Computed values

DFT (LDA) gives alpha-LiO4PZn (remark: of the electrons alone, at long wavelengths) a refraction index of 1.66 and a birefringence δ of 0.0128.
vdW-DF2 predicts that cubic AsB (F-43m, no. 216) has an incompressibility of 111 GPa. Experiment gives AsB (F-43m) a bulk modulus of 148 GPa (zinc blende).
HSE06+D3 predicts that CCs2O3 (P21/c, no. 14) has an a of 6.117 Å, a lattice constant b of 10.352 Å, a cell parameter along the c axis of 7.804 Å and a crystallographic angle β of 97.36 deg.
PBE0 gives GdAs (gadolinium arsenide) (Fm-3m, no. 225) (remark: in its own antiferromagnetic order) a magnetic moment per atom of 0.0 Bohr magnetons per atom.